compound; symmetry; experimental value; theory; E_form [eV per atom]
rock-salt NaF; Fm-3m; formation enthalpy = -571 kJ/mol (298 K); rVV10; -2.9
CuP2 (copper diphosphide); P21/c, #14; formation enthalpy = -29 kcal/mol, or -0.419 eV/atom (298 K); HSE06; -0.2
α-quartz GeO2; P3121; formation enthalpy = -551 kJ/mol (hexagonal, 298 K); MACE-MPA-0 (a learned potential that was trained on PBE), at its own relaxed structure and not DFT's; -1.6
chalcopyrite zinc germanium arsenide; -; formation enthalpy = -73.2 kJ/mol; B3LYP; -0.2
wadeite-type potassium tetrasilicate; -; K2Si4O9 (phase not stated): formation enthalpy = -1035 kcal/mol (298 K, crystalline, from the elements); optB86b-vdW; -2.8
zircon-type europium orthovanadate; -; -; PBE; -2.7
ErPdSb; F-43m; -; AM05; -1.1
Bi12 Ge1 O20; I23, #197; -; HSE06; -1.2
MgGa2S4; C2/c; -; HSE06+D3; -1.1
RbAuCl4; C2/c; formation enthalpy = -614 kJ/mol (isoperibol solution calorimetry); r2SCAN+rVV10, corrected for spin-orbit coupling; -1.2
AlB2-type ScB2; P6/mmm; formation enthalpy = -63.3 kcal/mol (298 K); LDA; -0.9
CaI2; P-3m1; formation enthalpy = -1.843 eV/atom (single crystal, 298 K); optB86b-vdW; -1.7
BaSO4; Pnma; formation enthalpy = -1473.2 kJ/mol (298 K); HSE06+D3; -2.5
fluorapatite (calcium fluoride phosphate); -; formation enthalpy = -13744 kJ/mol for Ca10(PO4)6F2 (apatite, 298.15 K); r2SCANh; -3.3
As1 Ce1 Rh1; Pnma, #62; -; r2SCAN; -1.3
CeRu4P12; Im-3; -; rVV10; -0.6